cubic ScNi4Sb (F-43m)
functional: r2SCAN meta-GGA
E_f: -0.34 eV/atom

monoclinic Ca3Ni4Ga7 (C2/m)
functional: r2SCAN meta-GGA
Fermi-level density of states: 0.43 per eV per atom

tetragonal Ni8Au (I4/mmm)
functional: r2SCAN meta-GGA
calculated fundamental gap including spin–orbit effects: 0.00 eV

orthorhombic In3Te (Imm2)
functional: r²SCAN+rVV10
reflectivity (450 nm): 69 %
reflectivity (550 nm): 71 %
reflectivity (633 nm): 65 %
reflectivity (650 nm): 64 %

Y2Pt3CuGe4 (P-4m2)
functional: r2SCAN meta-GGA
bulk modulus K: 137 GPa

monoclinic CsCuUS4 (P21/m)
functional: r²SCAN+rVV10
nearest-neighbour bond length d(Cu–S): 2.24 Å
nearest-neighbour bond length d(U–S): 2.54 Å
nearest-neighbour bond length d(Cs–S): 3.30 Å

monoclinic Na3Ag3CuF8 (C2/m)
functional: r²SCAN+U
calculated direct band gap: 2.07 eV

monoclinic C6H16In2N2Se5 (C2/c)
functional: r²SCAN+rVV10
conduction-band effective mass: 0.97 m_0

C15H13N3O4 (P21)
functional: HSE06 hybrid DFT
calculated direct band gap: 2.60 eV
calculated fundamental gap including spin–orbit effects: 2.54 eV

hexagonal ordered Sr0.5Ca0.5GaSn (P63/mmc)
functional: r2SCAN meta-GGA
DOS at E_F with SOC: 0.24 per eV per atom

monoclinic FeAsSe (P2/m)
functional: HSE06 hybrid DFT
calculated VBM–CBM gap: 0.00 eV
experiment: FeAsSe (P21/c): band gap 0.6 eV (Arrhenius slope of resistivity)

hexagonal SrPt3Si2 (P63/mmc)
functional: r2SCAN meta-GGA
mean Bader basin volume V_Bader of Sr: 18.8 Å^3
mean Bader basin volume V_Bader of Pt: 22.2 Å^3
mean Bader basin volume V_Bader of Si: 13.0 Å^3

Tl4PoBr2 (I-42d)
functional: r²SCAN+rVV10
mean Bader basin volume V_Bader of Tl: 31.5 Å^3
mean Bader basin volume V_Bader of Po: 44.1 Å^3
mean Bader basin volume V_Bader of Br: 34.9 Å^3

cubic VCo2Zn (Fm-3m)
functional: r2SCAN meta-GGA
largest local spin moment inside an integration sphere: 1.35 μ_B

AgBiO2 (P21/m)
functional: r²SCAN+rVV10 shifted to the HSE06 gap
n(589 nm) at 11° from c: 2.48
refractive index for 589 nm light polarised at an angle of 22° to the a-axis: 2.56
refractive index along the b axis at 589 nm: 2.65

triclinic C7H7IN2O3 (P-1)
functional: r²SCAN+rVV10
2p orbital population per N atom (occupied states): 2.9
N 2p-band center vs. VBM (occupied states): -6.92 eV
5p orbital population per I atom (occupied states): 4.9
I 5p-band center vs. VBM (occupied states): -2.32 eV

trigonal C4H8F4MoN2O4Zn (P3121)
functional: r²SCAN with spin–orbit coupling
spin-orbit-induced spin splitting in the valence band: 0.00 meV
spin splitting of the conduction band: 5 meV

orthorhombic TbNiSn (Pnma)
functional: r2SCAN meta-GGA
E_f: -0.71 eV/atom

Y12Co6Bi (Im-3)
functional: r2SCAN meta-GGA
free-carrier plasma frequency: 1.10 eV
RMS Fermi velocity: 1.54 ×10⁵ m/s
λ × ρ_0: 70.3 ×10⁻¹⁶ Ω m²
spin polarization P of the electric current: 90 %

rhombohedral LaPdAg2In4 (R-3m)
functional: r2SCAN meta-GGA
mean Bader basin volume V_Bader of La: 25.4 Å^3
mean Bader basin volume V_Bader of Pd: 20.2 Å^3
mean Bader basin volume V_Bader of Ag: 22.0 Å^3
mean Bader basin volume V_Bader of In: 22.6 Å^3

rhombohedral Ba3TbInS6 (R-3c)
functional: r²SCAN+rVV10
remark: 4f levels left out
energy above the convex hull: 0.0 meV atom⁻¹
density: 5.00 g/cm³

orthorhombic Eu(TeO3)Cl (Pnma)
functional: r2SCAN meta-GGA
5p orbital population per Te atom (occupied states): 1.9
Te 5p-band center vs. VBM (occupied states): -3.84 eV
3p orbital population per Cl atom (occupied states): 5.5
Cl 3p-band center vs. VBM (occupied states): -1.48 eV
2p orbital population per O atom (occupied states): 4.9
O 2p-band center vs. VBM (occupied states): -2.22 eV

monoclinic Zn3(BO3)(PO4) (Cm)
functional: r²SCAN shifted to the HSE06 gap
refractive index along the b axis at 589 nm: 1.71
principal refractive index at 589 nm (axis nearly normal to the ab plane): 1.72
refractive index for 589 nm light polarised at an angle of 6° to the a-axis: 1.73

tetragonal Ag4GeO5 (I4)
functional: r2SCAN meta-GGA
valence-band hole effective mass within the ab plane: 1.1 m_0
m_h* (∥ c): 2.8 m_0